Computed values

Task: estimate the r²SCAN result for monoclinic V3MoS8 [C2/m].
Answer: volume 16.7 Å^3/atom

Q: What does WC give for PbSbAsO6 [P312]?
A: The volume is 14.0 Å^3/atom.

Task: estimate the GGA-PBE result for YNi2P2 [I4/mmm].
Answer: volume 14.2 Å^3/atom

Q: What does CHGNet 0.3.0 (machine-learned potential) give for rhombohedral ordered Ge0.125Si0.875 [R3m] ((0001) plane strained biaxially by +1%)?
A: The volume is 21.1 Å^3/atom.

Q: What does GGA-PBE give for hexagonal nickel monoarsenide (NiAs) [P63/mmc] (initialized in the wurtzite phase)?
A: The volume is 17.3 Å^3/atom.
Experiment gives NiAs (Cmc21) a volume of 14.27 Å³/atom (diffraction).

Q: What does GGA-PBE give for tetragonal ordered PbS0.5Se0.5 [P4/mmm] (external pressure of 3 GPa)?
A: The volume is 27.1 Å^3/atom.

Task: estimate the PET-OMat-S (machine-learned potential) result for MnFeNi6 [P4/mmm] (+1% biaxial strain in the (100) plane).
Answer: volume 11.2 Å^3/atom

Task: estimate the PET-OMat-S (machine-learned potential) result for rhombohedral Nb2CN [R-3m] ((10-10) plane strained biaxially by +2%).
Answer: volume 11.6 Å^3/atom

Task: estimate the LDA result for orthorhombic CoMgO2 [Pmmm].
Answer: volume 8.8 Å^3/atom

Task: estimate the GGA-PBEsol result for Sn3Ge3N8 [Pm] (+2% biaxial strain in the (001) plane).
Answer: volume 14.5 Å^3/atom

Q: What does PET-OMAD-S (machine-learned potential) give for TiTaW2Mo4 [P4/mmm]?
A: The volume is 15.6 Å^3/atom.

Task: estimate the GGA-PBE result for L12 In3Y.
Answer: volume 25.2 Å^3/atom
When it is measured, the volume is 24.33 Å³/atom (diffraction).

Task: estimate the r²SCAN result for tetragonal GaBAs2 [P-4m2].
Answer: volume 18.0 Å^3/atom

Q: What does GGA-PBE give for SnZr2CGe2 [I-4m2] (-4.5% biaxial strain in the (001) plane)?
A: The volume is 23.7 Å^3/atom.

Task: estimate the SevenNet-0 (machine-learned potential) result for tetragonal SnRuSr2O6 [I4/m] (external pressure of 2.5 GPa).
Answer: volume 13.1 Å^3/atom

Q: What does GGA-PBEsol give for CaF2-type nickel disilicide?
A: The volume is 13.0 Å^3/atom.
In the lab, it shows a volume of 13.17 Å³/atom (diffraction).

Task: estimate the LDA result for tetragonal Sn3CdS4 [P4mm] (external pressure of 4 GPa).
Answer: volume 20.1 Å^3/atom

Task: estimate the optB88-vdW result for cubic perovskite PbSnO3 [Pm-3m].
Answer: volume 14.3 Å^3/atom
As measured, PbSnO3 (Fd-3m) has a volume of 15.39 Å³/atom (diffraction).

Q: What does r²SCAN give for hexagonal In2Tl [P6/mmm]?
A: The volume is 28.1 Å^3/atom.

Q: What does GGA-PBE give for monoclinic Ni8PdPtFe2 [P2/m] ((001) plane strained biaxially by +1%)?
A: The volume is 12.0 Å^3/atom.

Q: What does GGA-PBEsol give for Ni2InSb [P21] (at 9 GPa)?
A: The volume is 14.9 Å^3/atom.

Q: What does PET-OMat-S (machine-learned potential) give for monoclinic Zr3TiSiAl3 [Pm]?
A: The volume is 18.2 Å^3/atom.

Task: estimate the PET-OMAD-S (machine-learned potential) result for NiAs-type MoN [P63/mmc] (+2% biaxial strain in the (0001) plane).
Answer: volume 10.0 Å^3/atom
Experimentally, unstrained MoN (P63mc) has a volume of 10.01 Å³/atom (diffraction).

Q: What does TPSS give for orthorhombic NiCoSi2 [Pmm2] (-1.5% strain applied along the [001] axis)?
A: The volume is 11.0 Å^3/atom.

Q: What does PET-MAD-S 1.6 (machine-learned potential) give for cubic hafnium(IV) silicate (HfSiO4) [F-43m]?
A: The volume is 22.9 Å^3/atom.
Experimentally, HfSiO4 (I41/amd) has a volume of 10.73 Å³/atom (diffraction).

Q: What does GFN1-xTB (tight binding) give for SnSi11 [P3m1] (-0.75% biaxial strain in the (0001) plane)?
A: The volume is 22.5 Å^3/atom.

Task: estimate the LDA result for Sc2TaNbO8 [P2].
Answer: volume 11.2 Å^3/atom

Q: What does rev-vdW-DF2 give for trigonal MoNbS3Se [P3m1] (external pressure of 1 GPa)?
A: The volume is 19.2 Å^3/atom.

Q: What does LDA give for orthorhombic B4P2AsSb [Pmm2] (+2% strain applied along the [001] axis)?
A: The volume is 13.3 Å^3/atom.

Task: estimate the GFN1-xTB (tight binding) result for trigonal GaAl5P6 [P31m] ((0001) plane strained biaxially by -1.6%).
Answer: volume 21.1 Å^3/atom

Task: estimate the GGA-PBEsol result for In2B3As5 [Imm2].
Answer: volume 18.4 Å^3/atom

Task: estimate the GFN1-xTB (tight binding) result for trigonal ordered Sn0.25Si0.75 [P3m1] ((0001) plane strained biaxially by -0.8%).
Answer: volume 23.8 Å^3/atom